Calculated properties

| formula | space group | system | functional | remark | result | expt. |
|---|---|---|---|---|---|---|
| SrO2 | C2/c | (001) in-plane biaxial strain of -2.25%, no out-of-plane cell relaxation | HSE06+BSE | - | binding energy of the lowest direct exciton 2.451 eV; energy of the lowest bright exciton 4.824 eV; refractive index at 589 nm with excitons 1.847 | - |
| MgFeF6 | R-3 | +1.6% equibiaxial strain in (0001) | DFT (PBEsol) | - | lowest optical phonon at the zone centre (negative if imaginary) -163.6 cm⁻¹ | - |
| CsSiH2 | C2 | - | r2SCAN+D4 | - | static permittivity 5.4 | - |
| KTlS3 | Cmc2_1 | +1.12% [001]/[010] shear strain | r2SCAN meta-GGA | - | calculated smallest direct gap 1.211 eV | - |
| LiLuRuH6 | F-43m | - | r2SCAN meta-GGA | - | energy of formation -0.61 eV/atom | - |
| Ti3S2Te4 | P3m1 | - | rVV10 | doubtful: the average over energy may be far from the value at the Fermi level itself, and can even change the other way | density of states within about 0.2 eV of the Fermi level 0.523 states/eV per atom | - |
| Ga3P2As | P3m1 | - | PBEsol on HSE06 bands+SOC | - | hole mobility at 300 K (mean over directions) 451.2 cm²/(V s); hole mobility at 300 K (in the basal plane) 616.0 cm²/(V s); hole mobility at 300 K (along c) 121.4 cm²/(V s); hole mobility at 300 K (in the strained plane, on average) 616.0 cm²/(V s); hole mobility at 300 K (normal to the strained plane) 121.4 cm²/(V s) | - |
| Li3CeBi2 | P-3m1 | +0.75% equibiaxial strain in (10-10) | DFT (PBEsol) | - | volume 23.3 Å³/atom | unstrained Li3CeBi2 (P-3m1): volume 23.63 Å³/atom (200 K, diffraction) |